Simulation summary

- InNi<sub>2</sub>Sb (Pmma, orthorhombic), -1% strain applied along the [001] axis: PBE cell volume per atom 17.6 Å3/atom
- Nb<sub>2</sub>SrBa<sub>3</sub>O<sub>9</sub> (P6<sub>3</sub>/mmc, hexagonal), P = 2 GPa: PBE cell volume per atom 16.6 Å3/atom [expt.: Nb2SrBa3O9 (P63/mmc) at ambient pressure: volume 16.33 Å³/atom (diffraction)]
- SnSi3C4 (P3m1), +1.5% biaxial strain in the (0001) plane: GFN1-xTB (tight binding) cell volume per atom 12.0 Å3/atom
- ordered Sn<sub>0.25</sub>Si<sub>0.25</sub>Ge<sub>0.5</sub> (R3m, rhombohedral), ε<sub>biax</sub> = +3% in the (0001) plane: PBE cell volume per atom 27.1 Å3/atom